First-principles data

| formula | space group | case | theory | remark | result | experiment |
|---|---|---|---|---|---|---|
| SrBi2O4 | C2/m | S substituting for O (site 2 of 4), 6.25% S | r2SCAN0 | - | calculated largest gap near E_F 4.273 eV; calculated electronic gap between occupied and empty levels 4.273 eV | - |
| zinc-blende CdTe | F-43m | Zr substituting for Cd, 1 in 16 | GGA-PBEsol | doubtful: it includes the strain energy of another functional's geometry | substitution energy 1.04 eV | - |
| Ga5Al7 | C2/m | - | r²SCAN | - | density of electronic states g(E) within roughly 0.4 eV on either side of the Fermi level 0.376 states/eV per atom | - |
| Ba2SnBi2 | Cmc21 | - | GGA-PBEsol | - | bulk modulus B 27 GPa | - |
| SrNi12B6 | R-3m | Au_Ni (3-fold site), 4.17% Au-doped | GGA-PBEsol | - | density of electronic states g(E) within roughly 0.4 eV on either side of the Fermi level 0.493 states/eV per atom | - |
| (111) K2VBr6 surface | Fm-3m | 17.6 Å thick film | HSE | doubtful | E_vac − E_CBM 5.19 eV | - |
| ScIrBi | F-43m | (110) surface, 11.3 Å film | HSE | - | work function φ 3.99 eV | - |
| Ca2AsI | R-3m | - | r²SCAN | - | calculated largest gap near E_F 1.881 eV; calculated electronic gap between occupied and empty levels 1.881 eV | - |
| Cu3Au-type TiPt3 | - | Co_Pt, 1-in-24 replacement | vdW-DF-cx | - | density of electronic states g(E) within roughly 0.4 eV on either side of the Fermi level 0.603 states/eV per atom | - |
| LuPdSi | Fdd2 | - | BEEF-vdW | - | density of electronic states g(E) within roughly 0.4 eV on either side of the Fermi level 0.571 states/eV per atom | - |
| Ti6NbMoC4 | R3m | neutral Nb-on-Ti antisite (site 2 of 2), 24-atom cell | GGA-PBEsol | - | density of electronic states g(E) within roughly 0.4 eV on either side of the Fermi level 0.726 states/eV per atom | - |
| CoPt5Cu4 | P4/mmm | (110) surface, 7.7 Å film | GGA-PBEsol | - | work function φ 5.29 eV | - |
| EuPtGe | P213 | - | r²SCAN | - | ΔH_f -1.04 eV/atom | - |
| TaV5Rh2 | P-4m2 | - | HISS | - | density of electronic states g(E) within roughly 0.4 eV on either side of the Fermi level 0.459 states/eV per atom | - |
| YScSe2 | P4/mmm | Cl_Se (next to 2 Sc and 4 Y), 1-in-16 replacement | SOGGA | - | substitution energy 1.04 eV | - |
| Hf3Si2 | P4/mbm | (101) surface, 6.4 Å film | HSE | - | work function φ 3.71 eV | - |
| Cd2HgSe2Te | P3m1 | Sb_Te, 1-in-4 replacement | HSE | doubtful | M_tot per cell 0.000 Bohr magnetons; largest local spin magnetic moment μ_spin 0.000 Bohr magnetons | - |
| (100) Pd7CuAs2 surface | I4/mmm | 5.9 Å thick film | HSE | - | work function φ 4.71 eV | - |
| WTaAs3 | C2/m | - | HSE | - | density of electronic states g(E) within roughly 0.2 eV on either side of the Fermi level 0.283 states/eV per atom | - |
| Mn2Ni5Si | Pbam | Co_Mn, 1-in-8 replacement | HSE | doubtful: it includes the strain energy of another functional's geometry | substitution energy 0.73 eV | - |
| (110) Y4RuNi3 surface | P4/mmm | 4.7 Å thick film | HSE | - | work function φ 2.94 eV | - |
| Ca2Ni2GaC | Immm | - | TASK | - | density of electronic states g(E) within roughly 0.2 eV on either side of the Fermi level 0.391 states/eV per atom | - |
| (101) Mg2Pd surface | I4/mcm | 4.2 Å thick film | r2SCAN+SOC | - | calculated electronic band gap 0.00 eV | - |
| Au12Ag3Cu | P4/mmm | neutral V_Au (site 3 of 5), relative to the pure elements, supercell of 32 atoms | r2SCAN+SOC | doubtful: it includes the strain energy of another functional's geometry | formation energy 0.79 eV | - |
| orthorhombic ZnGeN2 | Pna21 | Be substituting for Ge, 1 in 8 | r²SCAN | - | lattice constant a 5.410 Å; b 6.366 Å; cell parameter along the c axis 5.168 Å; ⟨d⟩ from the doped site to its 4 NNs 1.782 Å; volume change per atom -1.957 % | - |
| CdZnSSe | P3m1 | Cl_S (next to 4 Cd), 6.25% Cl-doped | WC | - | calculated largest gap near E_F 0.437 eV; calculated electronic gap between occupied and empty levels 0.000 eV | Cd0.5Zn0.5S0.5Se0.5 (wurtzite, P63mc): band gap = 2.45 eV (film, 300 K, optical transmission) |
| NaFeO6I | P312 | (11-20) surface, 10.0 Å film | GGA-PBEsol | - | E_vac − E_CBM 6.35 eV | - |
| (11-20) Sc4InGeC2 surface | P-6m2 | 4.9 Å thick film | HSE | doubtful | density of electronic states g(E) within roughly 0.2 eV on either side of the Fermi level 0.215 states/eV per atom | - |
| (001) CaMgGe surface | P4/nmm | 14.6 Å thick film | PET-OMat-S+D3(BJ) (machine-learned potential) | - | surface energy σ 0.67 J/m² | - |
| (010) Ti2NbC surface | C2/m | 10.6 Å thick film | r²SCAN | - | average nearest-neighbor distance ⟨d_NN⟩ 2.239 Å; film thickness (nucleus to nucleus) 9.198 Å; shortest interatomic distance d_min 2.001 Å | - |
| Ca2MnWN4 | Pmn21 | neutral Ca_Mn, simulation box of 32 atoms | HSE | - | mean radial shift ⟨Δr⟩ of the defect's first neighbours (negative if inward) 0.180 Å; max. displacement of host atoms 0.264 Å | - |
| ScTiIr | P31m | W_Ti, 1-in-9 replacement | vdW-DF-cx | doubtful: it includes the strain energy of another functional's geometry | substitution energy 1.07 eV | - |